Formula  Space group  System  Method  Result  observed
cuprous phosphide  Cmcm  -  r²SCAN+rVV10  volume 12 Å³ per atom  Cu3P (P63cm): volume = 12.48 Å³/atom (diffraction)
Co2ZrSi  Fm-3m  -  DFT (r2SCAN)  bulk modulus 193 GPa  -
Bi2Mn2O3Se2  I4/mmm  -  hybrid DFT (HSE06)  computed least direct gap 1.78 eV  -
Ba3ScPtBi4  C2/m  no spin  DFT (r2SCAN)  formation energy -0.9 eV per atom  -
MgMo3Co4Ge4  P-43m  -  r²SCAN+rVV10  shear modulus 99 GPa; Young's modulus 253 GPa  -
Co12Pd4N3  I4/mmm  double counting: fixed, kelvin: 600  r²SCAN+DMFT at 600 K with a fixed double counting, paramagnetic  paramagnet's gap by DMFT 0.0 eV  -
NaMoSi2O6  P-1  (010) surface  DFT (r2SCAN)  surface energy 1.4 J/m²  -
Al2VO4  I-42d  gap: HSE06, wavelength: 589, thickness: 500  an independent-particle absorption spectrum (r²SCAN, shifted to HSE06's gap)  computed height of the onset of absorption above the band gap 0.96 eV; refractive index at 589 nm 1.97; birefringence at 589 nm 0.017  -